Calculated properties

When Ca12Al14O33 (I-4, #82) (geometry optimized with r2SCAN) is calculated with HSE06 with spin-orbit coupling, the calculated least direct gap is 3.16 eV. Experimentally, Ca12Al14O33 (I-43d) has a band gap of 6.5 eV (undoped insulator, to cage conduction band). When WOF4 (P-1, #2) is calculated with DFT-HSE06 (remark: it relaxed far from the starting structure), the calculated least direct gap is 6.58 eV. We ran DFT-HSE06 on m-ZrO2 and found that its calculated least direct gap is 5.34 eV. Experiment gives it a smallest direct gap of 5.3 eV (monoclinic, electron energy loss spectroscopy). When rhombohedral B4C (geometry optimized with r2SCAN) is calculated with PBE0, the calculated least direct gap is 3.28 eV. Experimentally, it has a band gap of 2.09 eV (optical measurements). We ran r2SCANh on Ba5Nb4O15 (P-3m1) (on the r2SCAN structure) and found that its calculated least direct gap is 4.02 eV. In the lab, it shows a smallest direct gap of 3.9 eV (powder, diffuse reflectance). When CsCuZrS3 (Cmcm, #63) is calculated with BLYP, the calculated least direct gap is 0.72 eV. In the lab, it shows a band gap of 1.42 eV (diffuse reflectance). When double perovskite La2MgTiO6 (geometry optimized with r2SCAN) is calculated with r2SCANh, the calculated least direct gap is 4.61 eV. When normal spinel MgAl2O4 (geometry optimized with r2SCAN) is calculated with B3LYP, the calculated least direct gap is 7.68 eV. When Ba(IO3)2·H2O (C2/c, #15) is calculated with DFT-HSE06, the calculated least direct gap is 5.39 eV. When RbCu2VS4 (Ama2, #40) is calculated with rVV10, the calculated least direct gap is 1.16 eV. In experiments on it, the band gap is 1.45 eV (optical measurement). We ran TASK on BaSn2S5 (Pccn, #56) (based on the r²SCAN-rVV10 crystal structure) and found that its calculated least direct gap is 2.56 eV. We ran AM05 on akimotoite (MgSiO3) (R-3) and found that its calculated least direct gap is 6.21 eV. In experiments on MgSiO3 (enstatite, Pbca), the band gap is 8.8 eV (300 K, normal-incidence specular reflectance). When triclinic RuP4 (geometry optimized with r2SCAN) is calculated with QSGW, the calculated least direct gap is 2.01 eV. Experiment gives it a band gap of 0.64 eV (h, triclinic, powder, 400 to 550 K, thermal gap, twice the resistivity activation energy, resistivity vs temperature). When beta-AgI (P63mc) is calculated with r2SCANh, the calculated least direct gap is 2.51 eV. Experimentally, it has a band gap of 2.8 eV (wurtzite, 300 K). We ran DFT-HSE06 on ZnBr2 (I4_1/acd, #142) (remark: it relaxed far from the starting structure) and found that its calculated least direct gap is 4.82 eV. When alpha-V2O5 (based on the r²SCAN-rVV10 crystal structure) is calculated with DFT-HSE06, the calculated least direct gap is 3.63 eV. As measured, it has a smallest direct gap of 2.3 eV (powder, diffuse reflectance).